First-principles data

Crystal; Space group; System; experimental value; Functional; Remark; Result
Mg₂ZnO₃; P-3m1; +1% (0001) biaxial strain; -; DFT (PBEsol); -; total (electronic + ionic) dielectric constant 8.9
SnSi7C8; Pm; -; -; SevenNet-0 (machine-learned potential); -; formation energy from the elements -0.09 eV/atom
ordered InSe₀.₇₅S₀.₂₅; P3m1; -; -; r2SCAN+D3(BJ); -; volume 28.5 Å^3/atom
cubic perovskite barium zirconate; -; +0.8% uniaxial strain parallel to [111]; unstrained BaZrO3 (perovskite, Pm-3m): static permittivity = 43 (298 K); DFT-LDA; -; total (electronic + ionic) dielectric constant 56.2
ordered AlAs₀.₈Sb₀.₂; I-4m2; +1% equibiaxial strain in (001), other strain components zero; -; DFT (PBEsol); -; "ΔE vs. the undeformed cell 2.169 meV per atom; average in-plane normal stress (+ tensile, − compressive) 1.464 GPa"
fluoroperovskite TlCaF₃; -; in the CsCaF₃ lattice; -; PET-OMat-S (machine-learned potential); without LO-TO splitting; highest-frequency Γ mode without LO–TO splitting 339 cm⁻¹
Sn2PtS5Se; P3m1; -0.5% uniaxial strain along [0001]; -; r2SCAN+rVV10; doubtful: it includes the strain energy of another functional's geometry; ΔE vs. the undeformed cell 1.078 meV per atom
Ta₃WC₄; R-3m; at 10 gigapascals; -; DFT (PBEsol); -; average DOS within approximately ±0.2 eV of the Fermi level 0.327 states/eV per atom
cesium calcium hydride (CsCaH₃); Pm-3m; +1% (111) biaxial strain; -; DFT-LDA; -; "directionally averaged hole effective mass (harmonic mean) 0.700 m0; ΔE vs. the undeformed cell 0.702 meV per atom; average in-plane normal stress (+ tensile, − compressive) 0.615 GPa"
SnMgO₂; Imma; +1% (001) biaxial strain; -; rev-vdW-DF2; -; "ΔE vs. the undeformed cell 1.783 meV per atom; average in-plane normal stress (+ tensile, − compressive) 1.774 GPa"
HfTiSiGe; Pmma; -; -; MACE-MPA-0 (machine-learned potential); doubtful; "isotropic shear modulus μ (Hill approximation) 39.53 GPa; modulus of elasticity (Hill average) 107.5 GPa; VRH Poisson's ratio 0.359; polycrystalline longitudinal elastic wave velocity vl 4.731 km s⁻¹; vt (polycrystal) 2.216 km s⁻¹; θD from the mean sound velocity 289.6 K"
Zr₂Fe₂AsI; R3m; [1-100], [0001] shear strain component = +3.6%; -; DFT (PBE); -; "mean nearest-neighbour distance 2.524 angstrom; shortest As–neighbor distance in the first coordination shell 2.559 angstrom; distance from As to its farthest first-shell neighbor 2.941 angstrom"
PtPdNi₂Ge₄; Pm; -; -; MACE-MPA-0 (machine-learned potential); -; volume 15.3 Å^3/atom
CrMn₂AlN; P4/mmm; -; -; DFT (PBE); -; "average DOS within approximately ±0.2 eV of the Fermi level 0.866 states/eV per atom; spin polarization near EF -7.09 %; maximum local spin moment 1.660 μ_B"
Zr₂NbN₃; Cmcm; -; -; DFT (PBEsol); doubtful: it includes the strain energy of another functional's geometry; formation energy from the elements -1.70 eV/atom
GaSbP₂; P-4m2; in the GaAlP₂ lattice; -; DFT (PBEsol); -; average DOS within approximately ±0.2 eV of the Fermi level 0.582 states/eV per atom
epsilon-indium monoselenide; -; -; band gap = 1.31 eV (4 K, near-band-edge photoluminescence peak); optB88-vdW; doubtful: the gap is so narrow that the bands may be crossed or inverted; computed Eg 0.10 eV
HfZr2TiSi4; Pm; -2% uniaxial strain along [001]; -; DFT (PBE); -; volume 16.8 Å^3/atom
ordered Ge₀.₇₅Si₀.₂₅; R3m; -; -; r2SCAN meta-GGA; -; volume 22.0 Å^3/atom
ordered Sc₀.₅Ga₀.₅N; P3m1; -; -; DFT (PBEsol); -; electron band mass 0.21 m0
TaSSe; P-6m2; -; -; r2SCAN meta-GGA; doubtful; average DOS within approximately ±0.4 eV of the Fermi level 0.616 states/eV per atom
lithium calcium aluminum fluoride (LiCaAlF₆); P-31c; -; band gap = 12.65 eV (Li2ZrF6 type); DFT-LDA; -; computed direct gap Eg,dir 7.571 eV
cubic PbHfO3; Pm-3m; -; PbHfO3 (orthorhombic perovskite, Pbam): bulk modulus = 142 GPa; PET-MAD-S 1.6 (machine-learned potential); -; bulk modulus K 177 GPa
Cu₂CaSnSe₄; I-42m; -; -; DFT (PBEsol); -; volume 25.3 Å^3/atom